* cubic antiperovskite Ca3GeO in Pm-3m, at p = 2 GPa: HSE calculated energy gap 0.49 eV [expt.: Ca3GeO (Imma): optical gap = 0.8 eV (from a Tauc plot for a direct gap, at room temperature, by diffuse reflectance, on a pressed powder)]